the RPA on formation and cohesion (on r2SCAN's orbitals) predicts that ordered In0.5Al0.5Bi (I-42d) (remark: from fcc In) has a ΔEf^RPA of -0.02 eV/atom.
the RPA on formation and cohesion (on r2SCAN's orbitals) predicts that CsCl-type ZrOs (remark: from hcp Zr) has a ΔEf^RPA of -0.58 eV/atom.
the RPA on formation and cohesion (on r2SCAN's orbitals) predicts that Mo4N3 (Imm2) has a ΔEf^RPA of -0.38 eV/atom and an E_coh (RPA) of 6.05 eV/atom.
the RPA on formation and cohesion (on r2SCAN's orbitals) gives ThFe5 (P6/mmm) a ΔEf^RPA of -0.07 eV/atom.
the RPA on formation and cohesion (on r2SCAN's orbitals) predicts that AcPt2In (P63/mmc) (remark: from fcc In) has a ΔEf^RPA of -0.87 eV/atom.
the RPA on formation and cohesion (on r2SCAN's orbitals) gives GdNi2 (Fd-3m) a ΔEf^RPA of -0.38 eV/atom.
the RPA on formation and cohesion (on r2SCAN's orbitals) gives Sc6CN2 (C2/m) a ΔEf^RPA of -1.10 eV/atom and an E_coh (RPA) of 5.57 eV/atom.
the RPA on formation and cohesion (on r2SCAN's orbitals) predicts that Pd7SnP2 (I4/mmm) (remark: from white Sn) has a ΔEf^RPA of -0.51 eV/atom.
the RPA on formation and cohesion (on r2SCAN's orbitals) gives Ag3BiTe4 (C2/m) a ΔEf^RPA of -0.05 eV/atom and an E_coh (RPA) of 2.50 eV/atom.
the RPA on formation and cohesion (on r2SCAN's orbitals) predicts that L12 YTl3 has a ΔEf^RPA of -0.27 eV/atom and an E_coh (RPA) of 3.00 eV/atom.
the RPA on formation and cohesion (on r2SCAN's orbitals) gives La5Bi3 (P63/mcm) a ΔEf^RPA of -0.97 eV/atom.
the RPA on formation and cohesion (on r2SCAN's orbitals) predicts that Tm4Ga3Si (Pmm2) has a ΔEf^RPA of -0.74 eV/atom.
the RPA on formation and cohesion (on r2SCAN's orbitals) gives Y2Zr2N3 (C2/m) (remark: from hcp Zr) a ΔEf^RPA of -1.60 eV/atom.
the RPA on formation and cohesion (on r2SCAN's orbitals) gives iron arsenide sulfide (P21/c) (remark: from grey As) a ΔEf^RPA of -0.47 eV/atom.
the RPA on formation and cohesion (on r2SCAN's orbitals) predicts that Ru2CrGe (Fm-3m) has a ΔEf^RPA of -0.27 eV/atom and an E_coh (RPA) of 5.43 eV/atom.
the RPA on formation and cohesion (on r2SCAN's orbitals) predicts that Ga2Ti5N3 (R-3m) (remark: from hcp Ti) has a ΔEf^RPA of -1.33 eV/atom.
the RPA on formation and cohesion (on r2SCAN's orbitals) gives zincblende mercury(II) telluride a ΔEf^RPA of -0.17 eV/atom and an E_coh (RPA) of 1.47 eV/atom. In experiments on it, the formation enthalpy is -33.9 kJ/mol (298 K) and the cohesive energy is 1.6 eV per atom (298 K).
the RPA on formation and cohesion (on r2SCAN's orbitals) predicts that L10 FePt (P4/mmm) has a ΔEf^RPA of -0.36 eV/atom and an E_coh (RPA) of 5.26 eV/atom. In experiments on it, the formation enthalpy is -45.9 kJ/mol, or -0.238 eV per atom (give or take 0.02).
the RPA on formation and cohesion (on r2SCAN's orbitals) predicts that stolzite (lead tungsten oxide) has a ΔEf^RPA of -2.00 eV/atom and an E_coh (RPA) of 5.54 eV/atom. Measurements on it find a formation enthalpy of -1121 kJ/mol, or -1.9369 eV/atom (298 K).
the RPA on formation and cohesion (on r2SCAN's orbitals) gives SrMg2Ag4 (I4/mmm) a ΔEf^RPA of -0.21 eV/atom and an E_coh (RPA) of 2.38 eV/atom.
the RPA on formation and cohesion (on r2SCAN's orbitals) predicts that C14 FeBe2 (P63/mmc) has a ΔEf^RPA of -0.24 eV/atom and an E_coh (RPA) of 3.78 eV/atom.
the RPA on formation and cohesion (on r2SCAN's orbitals) predicts that MoTc2B (Cmcm) has a ΔEf^RPA of -0.30 eV/atom and an E_coh (RPA) of 6.75 eV/atom.
the RPA on formation and cohesion (on r2SCAN's orbitals) gives Zr3NbC4 (R-3m) (remark: from hcp Zr) a ΔEf^RPA of -0.94 eV/atom.
the RPA on formation and cohesion (on r2SCAN's orbitals) gives YZr5N4 (C2/m) (remark: from hcp Zr) a ΔEf^RPA of -1.47 eV/atom.